Calculated properties

crystal & symmetry & case & experiment & theory & remark & result \\
\hline
CuZn$_{2}$AlSe$_{4}$ & I-4, #82 & face: (1 0 1) & - & r2SCAN+rVV10 & - & weighted surface energy of the Wulff shape 0.65 J m-2; elongation of the equilibrium crystal shape 1; sphericity of the equilibrium crystal shape 0.89; formation energy of a 5 nm nanoparticle -0.662 eV per atom; area fraction of {101} facets in the Wulff shape 0.0 % \\
LaAg(CO$_{3}$)$_{2}$ & Pmc2$_{1}$, #26 & - & - & PBEsol ΔSCF, scaled to measurement & in a strongly distorted host & estimated position of the lowest-energy 4f–5d absorption of trivalent cerium 3.70 eV \\
K$_{6}$PdSi$_{2}$ & R-3m, #166 & - & - & DFT-r2SCAN & - & ΔH$_{f}$ 0.0 eV per atom \\
Zr$_{2}$Ta$_{2}$C$_{3}$ & C2/m, #12 & S interstitial (S$_{i}$) & - & DFT-r2SCAN & with one C atom pushed out of its site, with the framework broken & binding energy (BE) of one additional S atom 0.46 eV \\
AlNbO$_{4}$ & P-42$_{1}$m, #113 & - & - & DFT-HSE06 & - & calculated minimum direct band gap 3.72 eV \\
GeSiO4 & I-4 & - & - & DFT-HSE06 & - & calculated minimum direct band gap 6.83 eV; bandgap calculated with spin–orbit coupling (SOC) 6.74 eV \\
Ag6SiO4(SO4) & I41/amd & Ge on Si's site & - & the study of a defect (r2SCAN, against HSE06's band edges) & - & E$_{form}$ (mid-gap Fermi level, growth conditions favoring the defect) 0.12 eV; formation energy of the defect on its preferred site (Fermi level at midgap, most favourable chemical potentials) 0.12 eV \\
HfNi$_{2}$ZnAl$_{4}$ & I4/mmm, #139 & - & - & DFT-r2SCAN & - & shear modulus G 87 GPa; E 215 GPa \\
C$_{3}$H$_{3}$O$_{3}$N$_{7}$ & P-1, #2 & - & - & DFT-HSE06 & - & calculated minimum direct band gap 4.28 eV \\
CoCu$_{3}$Al$_{6}$ & P3m1, #156 & (11-20) surface & - & RPBE & on (11−20), nearest to Co & RPBE energy barrier for dissociative chemisorption of H$_{2}$(g) 0.21 eV \\
perovskite YTiO$_{3}$ & - & - & saturation moment per atom 0.166 μB (single crystal) & DFT-HSE06 & - & net magnetization 0.2 μ_B/atom \\
YTi$_{4}$N$_{5}$ & R-3m, #166 & - & - & DFT-r2SCAN & - & calculated E$_{g}$ 0.0 eV \\
Cs$_{7}$KPd$_{4}$I$_{24}$ (cesium potassium palladium iodide) & I$\bar{4}$2m, No. 121 & - & - & HSEsol & - & volume 40 A^3/atom \\
Hf$_{3}$Ni$_{7}$ & P-1, #2 & - & - & DFT-r2SCAN & - & volume 13 A^3/atom \\
Ag$_{16}$GaB$_{15}$Se$_{32}$ & I-4, #82 & (101) surface & - & DFT-r2SCAN & perhaps lowered by a distortion & surface energy σ 0.3 J m-2 \\
Cu7Zn5 & P-1 & - & - & DFT-r2SCAN & - & bulk modulus K 138 GPa \\